DFT results

r2SCAN+D3(BJ) gives ScB5N6 in P3m1 (in the AlB5N6 lattice) (remark: doubtful) a density of states within about 0.4 eV of the Fermi level of 0.099 states/eV per atom.
LAK predicts that PbSiGe2 in P3m1 has a density of states within about 0.4 eV of the Fermi level of 0.113 states/eV per atom.
PBEsol gives LuSbAs in C2 (uniaxial [010] strain of -3%) a density of states within about 0.4 eV of the Fermi level of 0.250 states/eV per atom, an energy relative to the unstrained cell of 11.49 meV/atom and a uniaxial stress, positive in tension of -5.700 GPa.
PBE predicts that VTiGe2 in Pmmn (in the HfTiGe2 lattice) has a density of states within about 0.4 eV of the Fermi level of 0.791 states/eV per atom, a spin polarisation near the Fermi level of 10.11 % and a largest spin moment on one atom of 0.912 μB.
GFN1-xTB (tight binding) predicts that NbMo3S8 in Imm2 (biaxially strained by +2.4% in the (010) plane) has a density of states within about 0.4 eV of the Fermi level of 0.330 states/eV per atom, an energy relative to the unstrained cell of 10.87 meV/atom and a mean in-plane stress, positive in tension of 3.845 GPa.
AM05 predicts that PtNi6 in C2/m (spins ferromagnetic) has a density of states within about 0.4 eV of the Fermi level of 1.563 states/eV per atom, a spin polarisation near the Fermi level of -57.93 % and a largest spin moment on one atom of 0.650 μB.
r2SCAN predicts that TiVO4 in I41md has a density of states within about 0.4 eV of the Fermi level of 0.281 states/eV per atom, a spin polarisation near the Fermi level of 99.61 % and a largest spin moment on one atom of 1.035 μB.
PBE predicts that ZrTiCr2Fe2 in Amm2 (-3% biaxial strain in the (010) plane) has a density of states within about 0.4 eV of the Fermi level of 1.095 states/eV per atom, a spin polarisation near the Fermi level of -0.70 %, a largest spin moment on one atom of 0.857 μB, an energy relative to the unstrained cell of 20.85 meV/atom and a mean in-plane stress, positive in tension of -8.279 GPa.
RPBE gives Na2LiNi3O6 in P-1 (-4.5% biaxial strain parallel to (010), zero out-of-plane strain) a density of states within about 0.4 eV of the Fermi level of 0.313 states/eV per atom, a spin polarisation near the Fermi level of 87.05 % and a largest spin moment on one atom of 0.762 μB.
r2SCAN+rVV10+SOC predicts that WTe2 (tungsten telluride) in Pa-3 has a density of states within about 0.4 eV of the Fermi level of 1.127 states/eV per atom, a shear modulus (Hill average) of 51.76 GPa, a Young's modulus (Hill average) of 134.1 GPa, an energy relative to the Pmn21 structure of 498.7 meV/atom, a Poisson's ratio (Hill average) of 0.296 and a longitudinal speed of sound in a polycrystal of 4.243 km/s. Measurements on WTe2 (Pmn21) find a Young's modulus of 149.1 GPa (monolayer).
PBE predicts that TaSiC2 in P3m1 (P3m1 order with 25% unlike pairs) has a density of states within about 0.4 eV of the Fermi level of 0.258 states/eV per atom.
optB88-vdW gives MnNi in Amm2 (remark: doubtful: the average over energy may be far from the value at the Fermi level itself, and can even change the other way) a density of states within about 0.4 eV of the Fermi level of 1.283 states/eV per atom.
PBEsol predicts that LaVO3 (lanthanum vanadite) in Pnma (nonmagnetic calculation) has a density of states within about 0.4 eV of the Fermi level of 0.672 states/eV per atom.
r2SCAN predicts that PdPt2Te3 in Cmc21 has a density of states within about 0.4 eV of the Fermi level of 0.522 states/eV per atom.
PBEsol predicts that NaVO2 in C2/m (biaxially strained by +1% in the (001) plane) has a density of states within about 0.4 eV of the Fermi level of 0.573 states/eV per atom, a largest spin moment on one atom of 1.527 μB, an energy relative to the unstrained cell of 1.490 meV/atom and a mean in-plane stress, positive in tension of 2.603 GPa. Experiment gives unstrained NaVO2 (C2/m) an ordered moment of 0.98 μB (powder, for V).
PBEsol predicts that TiVC2 in R-3m has a density of states within about 0.4 eV of the Fermi level of 0.417 states/eV per atom.
PBE predicts that CoNiCuAl3 in Pm (biaxially strained by -1.5% in the (010) plane) has a density of states within about 0.4 eV of the Fermi level of 0.376 states/eV per atom, a spin polarisation near the Fermi level of -7.73 % and a largest spin moment on one atom of 0.625 μB.
r2SCAN gives C14 SrMg2 in P63/mmc a density of states within about 0.4 eV of the Fermi level of 0.672 states/eV per atom.
PBE gives CoNi7Si4 in P-3m1 (P = 15 GPa) a density of states within about 0.4 eV of the Fermi level of 0.534 states/eV per atom.
PBE predicts that CoNiSi4 in R-3m has a density of states within about 0.4 eV of the Fermi level of 0.204 states/eV per atom.
r2SCAN+rVV10 predicts that C7Si5 in Cm has a density of states within about 0.4 eV of the Fermi level of 0.076 states/eV per atom.
LAK predicts that WMoN2 in P-6m2 (P-6m2 order with 25% unlike pairs) has a density of states within about 0.4 eV of the Fermi level of 0.555 states/eV per atom.
BLYP predicts that Ru3RhCo2Al6 in Cmmm has a density of states within about 0.4 eV of the Fermi level of 0.563 states/eV per atom.
PW91 predicts that Co4Pt2TiNiAl8 in Imm2 (biaxially strained by +3% in the (001) plane) has a density of states within about 0.4 eV of the Fermi level of 0.551 states/eV per atom.